PBEsol+SOC gives tetragonal BFeY [P4/nmm] a magnetic moment per atom of 0.25 μB/atom. M06-SX gives tetragonal CS₂ (carbon disulfide) [P4₂/mnm] a calculated smallest valence-to-conduction band gap at the same k-point of 4.197 eV. HSE06+D3(BJ) gives orthorhombic C₂N₂Se₃ [Pnma] (P = 2 GPa) an electron effective mass of 0.63 m_e. PBEsol predicts that orthorhombic Ga₂GeS₅ [Cmcm] has a calculated smallest valence-to-conduction band gap at the same k-point of 0.943 eV. vdW-DF2 gives CdI2-type silicon disulfide (strained +6.75% in shear between [0001] and [112̄0]) an E_strained − E_unstrained of 2.103 meV per atom and a τ_shear of 0.489 GPa. PBEsol gives orthorhombic AsCMo₃ [Cmcm] a V/N of 13.4 A^3/atom. MACE-MPA-0+D3(BJ) (machine-learned potential) predicts that rhombohedral Ag₂Br₆Te [R3̄] has a V/N of 28.7 A^3/atom. rVV10 predicts that α-indium(III) telluride has a ΔEf of -0.23 eV/atom. As measured, In2Te3 (cubic, F-43m) has a formation enthalpy of -191.6 kJ/mol (298 K). LDA gives trigonal Al₂Co₂NiRu [P3m1] (P = 5 GPa) a calculated VBM–CBM gap of 0.00 eV. r2SCAN gives Nb7Mo [P4/mmm] (+1.5% biaxial strain in the (110) plane, other dimensions held) a mean nearest-neighbour distance of 2.837 Å, a minimum distance from Nb to its nearest neighbors of 2.807 Å and a maximum first-shell Nb–neighbour separation r_max of 3.403 Å. HISS gives trigonal CuIn₂Ni₃ [P3m1] a calculated VBM–CBM gap of 0.00 eV. r2SCAN predicts that tetragonal U₃Si (triuranium silicide) [I4/mmm] has a V/N of 18.9 A^3/atom. As measured, U3Si (Pm-3m) has a volume of 20.52 Å³/atom (diffraction). r2SCAN predicts that Sc6MgZnO2 [Fm-3m] (+0.8% biaxial strain in the (110) plane) has a V/N of 17.4 A^3/atom. BEEF-vdW predicts that trigonal GeIn₂O₆Zn [P3̄m1] (remark: doubtful: the cell is unstable against strain in DFT) has an elastic constant C11 of 133.7 GPa, an elastic constant C12 of 92.06 GPa, an elastic constant C13 of 24.61 GPa, an elastic constant C33 of 35.90 GPa and an elastic constant C44 of 0.10 GPa. PBEsol gives orthorhombic AgCu₂GaTe₄ [Pmm2] a V/N of 26.8 A^3/atom. M06-SX gives hexagonal HgPb₅S₄Se₂ [P6̄m2] a calculated VBM–CBM gap of 0.79 eV. HSE06+D3 predicts that triclinic Br₆PdS₂ [P1̄] (remark: doubtful: it relaxed to a cell whose proportions differ from the given one's by over 8%) has a calculated smallest valence-to-conduction band gap at the same k-point of 2.589 eV, a modulus of rigidity (Hill average) of 4.21 GPa, an E_VRH of 10.94 GPa and a νH of 0.299. MS-PBEl predicts that Ga4N2PAs [P3m1] has a ΔEf of -0.07 eV/atom. MACE-MPA-0 (machine-learned potential) gives WPt5 [P4/mmm] (at 15 GPa) a V/N of 14.9 A^3/atom. r²SCAN+D3(BJ) predicts that triclinic C₇H₇NO₃S [P1̄] has a V/N of 9.7 A^3/atom. In experiments on it, the volume is 10.10 Å³/atom (120 K, diffraction). HSE06 predicts that tetragonal Ca₂GeSiSr₂ [P4̄m2] has a calculated VBM–CBM gap of 0.87 eV. TASK gives trigonal Br₆GaInMn [P312] a maximum local spin moment of 4.596 μB. r2SCAN predicts that rhombohedral AlCo₄GeMn₂ [R3̄m] has a B0 of 204 GPa. r2SCAN gives thortveitite-type lutetium pyrosilicate a modulus of rigidity (Hill average) of 67.88 GPa, an E_VRH of 178.2 GPa, a νH of 0.312, a longitudinal wave velocity of the polycrystalline aggregate of 6.336 km/s and a polycrystalline shear wave velocity of 3.308 km/s. In the lab, it shows a Young's modulus of 198 GPa (beta (type C), ceramic, 300 K, nanoindentation). PBEsol gives rhombohedral Al₄AsBN₄ [R3m] a ΔEf of -0.87 eV/atom. BLYP gives orthorhombic HfO₈Ti₃ [Immm] a calculated VBM–CBM gap of 2.00 eV. TM gives tetragonal BiCa₄N₂SbZn₂ [P4/mmm] (strained +3% in shear between [001] and [110]) a calculated VBM–CBM gap of 0.00 eV. PBEsol gives rhombohedral CoFe₄Sn₂ [R3̄m] a density of states within about 0.2 eV of the Fermi energy of 0.672 states/eV per atom, a spin polarization around the Fermi energy of -13.69 % and a maximum local spin moment of 2.450 μB. r²SCAN+D3(BJ) predicts that BiInS3 [R3m] has a direction-averaged hole mass mh (harmonic mean) of 0.799 m_e. PBEsol+DMFT predicts that rhombohedral N₂TiV [R3̄m] (+2.4% [112̄0] uniaxial strain, lateral dimensions fixed) has a largest local d moment surviving at long times in the paramagnet of 0.973 μB, a highest instantaneous on-site magnetic moment of the d electrons of 2.009 μB and a ratio of the quasiparticle effective mass to the band mass of 2.197. r2SCAN gives monoclinic Ca₃HfO₈Sr₃ [C2/m] (-2% [001] uniaxial strain) a calculated smallest valence-to-conduction band gap at the same k-point of 4.383 eV. PBEsol gives Cu4Si [I4/m] (+1% uniaxial strain along [110]) a V/N of 11.5 A^3/atom.